When Al₄AsP₂Sb (Pmm2) is calculated with GFN1-xTB (tight binding), the volume is 22.2 Å³/atom.
When CGe₃Si₃Sn (Amm2) (-1% axial strain in the [010] direction) is calculated with DFT (PBE), the volume is 19.2 Å³/atom.
We ran DFT-LDA on CGe₂Pb (R3m) (+1.6% (112̄0) biaxial strain) and found that its volume is 19.9 Å³/atom.
When β-GaSe (P6₃/mmc) (under an applied pressure of 1 GPa) is calculated with PET-OMAD-S+D3(BJ) (machine-learned potential), the volume is 22.4 Å³/atom. When GaSe (P63/mmc) at ambient pressure is measured, the volume is 24.24 Å³/atom (diffraction).
We ran PET-OMat-S (machine-learned potential) on HfO₄V (P2₁2₁2) and found that its volume is 11.4 Å³/atom.
When Zr2N2O (Pnma) is calculated with DFT (PBEsol), the volume is 11.1 Å³/atom.
When Sb (Pm3̄m) (under an applied pressure of 1.5 GPa) is calculated with WC, the volume is 28.3 Å³/atom. In the lab, Sb (Pm-3m) at ambient pressure shows a volume of 31.55 Å³/atom (diffraction).
When Al₅As₂InSb₄ (P3m1) is calculated with PET-MAD-S 1.6 (machine-learned potential), the volume is 28.2 Å³/atom.
We ran r2SCAN+D3(BJ)-ATM on GaInPSb (R3m) (-1% (0001) biaxial strain) and found that its volume is 26.6 Å³/atom.
We ran PET-OMat-S (machine-learned potential) on MnNi (R3̄m) and found that its volume is 10.7 Å³/atom. Experimentally, MnNi (P4/mmm) has a volume of 11.89 Å³/atom (diffraction).
We ran DFT (PBE) on Cd₃Se₂Te (P3̄m1) and found that its volume is 25.3 Å³/atom.
When cubic FeLaO₃ (under an applied pressure of 2.5 GPa) is calculated with r2SCAN meta-GGA (remark: doubtful), the volume is 11.6 Å³/atom. In the lab, FeLaO3 (Pnma) at ambient pressure shows a volume of 12.14 Å³/atom (275 K, diffraction).